Simulation summary

Q: What does DFT (r2SCAN) give for Ge₂N₂O (Cmc2₁) (+3% uniaxial strain along [010], other dimensions held)?
A: The static permittivity is 7.

Task: estimate the DFT (r2SCAN) result for Ga2AlB2As5 (R3m).
Answer: lowest optical phonon at the zone centre (negative if imaginary) 51.94 cm⁻¹

Q: What does MACE-MPA-0 (machine-learned potential) give for PtIr₂ (P3̄m1)?
A: The volume is 15 Å³ per atom.

Q: What does hybrid DFT (HSE06) give for NbWAl (Imma)?
A: The volume is 16 Å³ per atom.

Task: estimate the HSE12s result for In4SbBi3 (P-43m) (remark: without LO-TO splitting).
Answer: top optical phonon 163 cm⁻¹

Task: estimate the DFT (PBEsol) result for ZrVRu₂ (P4/mmm).
Answer: Poisson's ratio (Hill average) 0.400, longitudinal speed of sound in a polycrystal 5.520 km/s, transverse speed of sound in a polycrystal 2.256 km/s and elastic Debye temperature 308.2 K

As measured, unstrained MgCN2 (R-3m) has a = 3.273, c = 14.128 Å (powder X-ray diffraction).
Q: What does DFT (r2SCAN) give for MgCN2 (R-3m) (-3% uniaxial strain along [11-20])?
A: The lattice constant c is 14.17 Å, the density is 2.520 g/cm³, the mean distance to the nearest neighbour is 1.459 Å, the shortest distance from N to its first shell of neighbours is 1.225 Å, the longest distance from N to its first shell of neighbours is 1.225 Å and the mean transverse strain is 0.561 %.

Task: estimate the r²SCAN+D4 result for Rb₃CdH₅ (I4/mcm) (+1.6% biaxial strain in the (001) plane).
Answer: mean electronic relative permittivity 2.877, long-wavelength refractive index (mean over directions) 1.696 and birefringence (extraordinary less ordinary index) 0.021

Task: estimate the HSE12 result for MgCdZn₄Se₂Te₄ (C222).
Answer: volume 29 Å³ per atom

Q: What does DFT (PBEsol) give for BaSrCuO₂Se (I4/mmm) (+0.5% biaxial strain in the (001) plane)?
A: The volume is 19 Å³ per atom.

Q: What does hybrid DFT (HSE06) give for LiCuSc₂Se₄ (I4̄2m)?
A: The volume is 25 Å³ per atom.

As measured, NaSnN (P63mc) has a volume of 17.44 Å³/atom (220 K, diffraction).
Task: estimate the PBEsol+D3 result for NaSnN (P63mc).
Answer: volume 17 Å³ per atom

Q: What does DFT (r2SCAN) give for Mn3Pt2 (P4/mmm) (+2% uniaxial strain along [100]) (remark: not the ground state; doubtful)?
A: The volume is 15 Å³ per atom.

Q: What does DFT (r2SCAN) give for IrAu₃ (I4/mmm) (on the lattice of IrPt3)?
A: The resistivity at 300 K is 11 μΩ cm.

Task: estimate the MACE-MPA-0 (machine-learned potential) result for InGaAl₂N₄ (C2/m).
Answer: volume 10 Å³ per atom

Task: estimate the hybrid DFT (HSE06) result for In₅GaAsP₃Sb₂ (P1).
Answer: calculated band gap 0.6 eV

Task: estimate the r²SCAN+SOC result for K₂H₂Te (C2/c).
Answer: volume 28 Å³ per atom

Task: estimate the DFT (PBEsol) result for Cd₂Zn₂S₃Se (R3m) (remark: doubtful).
Answer: mean electronic relative permittivity 6.643 and long-wavelength refractive index (mean over directions) 2.578

Q: What does DFT (r2SCAN) give for ordered Mg₀.₂₅Cd₀.₇₅S (P4̄3m)?
A: The volume is 25 Å³ per atom.

Q: What does DFT-LDA give for SnPbSeTe (Pmn2₁)?
A: The energy of formation is -0.3 eV per atom.

Task: estimate the rVV10 result for HfV₂S₄Se₂ (P3̄m1) (on the lattice of TiV2S4Se2).
Answer: net moment 0.2 μB per atom

Task: estimate the MACE-MPA-0 (machine-learned potential) result for MgTa₂C (P6₃/mmc).
Answer: lowest optical phonon at the zone centre (negative if imaginary) 31.93 cm⁻¹

Task: estimate the hybrid DFT (HSE06) result for SrAsH (P2₁/m) (-0.8% biaxial strain in the (010) plane).
Answer: lowest optical phonon at the zone centre (negative if imaginary) 63.26 cm⁻¹

Q: What does HSE12s give for TaCo₂In (Fm3̄m) (on the lattice of TaRu2In)?
A: The net moment is 0.7 μB per atom.